At the r2SCAN+rVV10 level, the (001) surface of Lu2GeTe (I41/amd) shows an E_vac − EF of 4.06 eV.
According to r2SCAN+rVV10, Ag8Hg4Sn3MoSe16 (Cm, monoclinic) has a crystal density of 6.43 g/cm3, an energy relative to competing phases of 73 meV/atom and a cohesive energy of 2.98 eV/atom.
At the hybrid DFT (HSE06) level, TaNb2O7F (Cmm2, orthorhombic) (non-spin-polarized) shows a theoretical electronic band gap of 3.86 eV.
At the r2SCAN, against HSE06's band edges level, interstitial Al in CaZnSi3O8 (P-1) shows a deepest defect energy level (above the VBM or below the CBM, whichever is closer) of 2.96 eV.
According to r2SCANh, Ba2GeTe2Se2 (P2_1/m, monoclinic) has a theoretical electronic band gap of 1.75 eV.
According to RPBE, the (001) surface of Zr5TcZn4 (P4/mmm) (remark: on the Zr side of (001), C next to Tc and Zr, O to Zr) has a dissociation barrier of adsorbed CO2 (RPBE) of 0.54 eV.
According to HSEsol, La11YAu12Bi16 (P-4) has a magnetic moment per atom of 0.00 μB per atom.
According to r2SCANh, Mg2ZnSe2S (P21) has a theoretical electronic band gap of 3.71 eV.
At the DFT-PBEsol level, the (0 0 1) surface of Y2Zr2N3 (C2/m, monoclinic) shows an E_vac − EF of 3.55 eV.
At the hybrid DFT (HSE06) level, CuMo2O7 (P2/c, monoclinic) shows a theoretical electronic band gap of 3.55 eV.
At the r2SCAN+U (on a learned potential's structures, which DFT didn't relax again where its forces were small, with any size correction from that potential's own relaxations) level, Li5Mn2Fe3O10 (P-1, triclinic) shows a migration energy for vacancy-mediated O diffusion along the most favorable pathway of 1.49 eV.
At the DFT (r2SCAN) level, Ni2InSbO6 (R3, rhombohedral) shows a largest local moment of 1.62 Bohr magnetons, a magnetisation μ0M of 0.00 T and a ferromagnetic stabilization energy relative to the lowest competing magnetic order of -34.6 meV per magnetic atom. Measurements on it find an ordered moment of 1.89 μB (trigonal corundum-related Ni3TeO6 type, for Ni, 1.7 K, neutron powder diffraction).
At the DFT (r2SCAN) level, Hf2NbMn3 (P6_3/mmc, hexagonal) shows a magnetic moment per atom of 0.00 μB per atom.
According to a search for surface states (r2SCAN), Be2PN3 (Cmc2_1, orthorhombic) (face: (1 0 0), atoms: as cut) has a theoretical portion of the bandgap spanned by surface states of 1.16 eV, a theoretical in-gap extent of occupied surface states above the bulk VBM of 0.14 eV and a theoretical intrusion of empty surface bands into the bulk gap of 1.02 eV.
At the DFT (r2SCAN) level, S in an interstitial position (S_{i}) in B20 CoSi (remark: with the framework broken) shows a binding energy for single-S insertion of -6.61 eV.
At the DFT-PBEsol level, the (2 1 0) surface of Zr2N (P4_2/mnm, tetragonal) shows an E_surf of 2.15 J/m2.